Computed values

Calculations on MnNiAl (space group P6_3/mmc) with PBE yield an enthalpy of formation of -0.34 eV per atom.

With PBEsol, we obtain for CoNi3B2 (space group Fmm2) a near-Fermi-level density of states (DOS, window half-width ≈ 0.4 eV) of 0.781 states/eV per atom, a spin polarization ratio near the Fermi energy of -14.93 % and a maximum local spin moment of 0.538 μB.

Calculations on TaNbP2 (space group Imm2) with PBEsol yield a near-Fermi-level density of states (DOS, window half-width ≈ 0.4 eV) of 0.277 states/eV per atom.

With PBEsol, we obtain for GaAlNP(11-20) surface (space group R3m) (7.1 Å thick) a calculated bandgap energy of 0.93 eV.

Calculations on MnSbS2Br(010) surface (space group C2/m) (7.6 Å thick) with PBE yield a maximum local spin moment of 4.625 μB.

Calculations on WTiIr2O8(001) surface (space group Immm) (9.8 Å thick) with PBEsol+U yield a WF of 5.22 eV.

Calculations on AlIn3S6 (space group R3) with PBEsol yield a conduction-band effective mass of 0.10 m₀.

Calculations on EuAl2Si2(11-20) surface (space group P-3m1) (6.3 Å thick) with PBE yield a net spin moment of 1.40 μB/atom.

With LDA, we obtain for hexagonal ZnS(11-20) surface (9.5 Å thick) a calculated bandgap energy of 2.50 eV. As measured, bulk ZnS (P63mc) has a band gap of 3.87 eV.

With PBE, we obtain for B1 YN(001) surface (9.7 Å thick) (remark: doubtful: it includes the strain energy of another functional's geometry) an E_surf of 0.95 J m-2.

With PBEsol, we obtain for an isolated sheet of W3SeS5 (remark: doubtful) an E_vac − E_CBM of 3.59 eV.

Calculations on TiCoNi2Si2(010) surface (space group Pmc2_1) (13.7 Å thick) with LDA yield an E_surf of 2.65 J m-2.

With PBEsol, we obtain for a neutral Ni antisite on the Zr site (NiZr) in C15 ZrNi2 (calculated in a cell of 24 atoms) a near-Fermi-level density of states (DOS, window half-width ≈ 0.4 eV) of 0.890 states/eV per atom.

With PBEsol, we obtain for substitutional Fe on the Si site (FeSi) in Mg2GeSiN4 (space group P2_1) (1 out of 4) (remark: doubtful) a substitution energy E_sub of 5.03 eV.

Calculations on fluorite-type PtSn2 (space group Fm-3m) with PBE yield an enthalpy of formation of -0.44 eV per atom.

Calculations on a neutral Te antisite on the Cd site (TeCd) in CdHgTe2 (space group R3m) (28-atom simulation cell, with respect to the elemental phases) with PBE yield an E_f of 2.06 eV.

Calculations on In3Ga2PAs4(11-20) surface (space group R3m) (8.4 Å thick) with vdW-DF yield an E_vac − E_CBM of 4.00 eV.

Calculations on MoSSe (space group Imm2) with optB88-vdW yield a calculated min. direct gap of 1.399 eV.

Calculations on Ta5NbO15 (space group P1) with r²SCAN+D3(BJ)-ATM (remark: doubtful: it includes the strain energy of another functional's geometry) yield a ΔE_mix vs. Cm Ta2O5 and Cm Nb2O5 of 2.197 meV atom⁻¹.

Calculations on Ti3TaSi4 (space group Pmmm) with revTPSS yield a calculated bandgap energy of 0.00 eV.

With LDA, we obtain for Li3Sb(11-20) surface (space group P6_3/mmc) (4.6 Å thick) an E_vac − E_CBM of 2.78 eV. Experimentally, Li3Sb (hexagonal, P63/mmc) has an electron affinity of 2.9 eV (n-type photocathode).

Calculations on Cs2SBr3I3 (space group R3m) with LDA yield a hole effective mass (harmonic mean over directions) of 0.853 m₀.

With PBE, we obtain for GeSi8C3 (space group Cm) an a of 9.697 Å, a unit-cell parameter b of 3.404 Å and a lattice parameter c of 11.98 Å.

With r2SCAN, we obtain for the (11-20) surface of Al3PAs2 (space group P3m1) (7.9 Å film) an E_vac − E_CBM of 4.17 eV.